Simulation summary

compound	symmetry	case	theory	remark	result	experiment
Ba2TlNbO6	#225	-	SCAN	-	atomic volume 14.9 A^3/atom	-
Ce2Co2Si5Ge	#38	-	r2SCAN	-	N(E) within ~0.4 eV of E_F 1.238 states/eV per atom; highest Γ-point phonon frequency of the simulation cell 412.2 1/cm; enthalpy of mixing ΔH_mix from the I4mm end members CeCoGe3 and CeCoSi3 0.198 meV atom⁻¹	-
β-tungsten monoboride	#63	ε_[001] = +1%, uniaxial	PBEsol	-	atomic volume 10.3 A^3/atom	unstrained WB (I41/amd): volume = 10.27 Å³/atom (diffraction)
MgPt5	Cmmm	+0.75% uniaxial strain along [100]	r2SCAN	-	atomic volume 15.2 A^3/atom	-
CdSnAsSb	#160	ε_[0001] = +3%, uniaxial	r2SCAN	-	atomic volume 32.3 A^3/atom	-
Ga2BP3	P3m1	-	PBEsol	-	B_0 101 GPa	-
Rb2SnMg2Te4	#12	-	PBEsol	-	m_h* (harmonic average over directions) 0.641 m_0; VRH shear modulus G 11.84 GPa; Young's modulus (Voigt–Reuss–Hill average) 29.83 GPa; isotropic Poisson ratio (VRH) 0.260; polycrystalline longitudinal elastic wave velocity v_l 2.860 km s⁻¹	-
BaCaOS	#186	-	HSE06	-	lowest zone-center optical phonon frequency (negative if imaginary) 48.57 1/cm	-
YbLuCo4	#119	-	PBEsol+SOC	4f moments left out	N(E) within ~0.4 eV of E_F 1.214 states/eV per atom; largest local magnetic moment (spin contribution) 1.215 Bohr magnetons; largest absolute orbital contribution to an atom's magnetic moment 0.098 Bohr magnetons; enthalpy of mixing ΔH_mix from the Fd-3m end members YbCo2 and LuCo2 -20.75 meV atom⁻¹	-
WMo2AlC2	#194	-	r2SCAN	-	formation energy -0.03 eV per atom	-
TiTaSb	#139	+1.8% shear, axes [001] and [110]	HSE06	-	N(E) within ~0.2 eV of E_F 0.413 states/eV per atom; ΔE vs. the undeformed cell 0.721 meV atom⁻¹; shearing stress 0.676 GPa	-
MgSc2SnO6	#146	P = 8 GPa	r2SCAN	-	static k value 12.7	-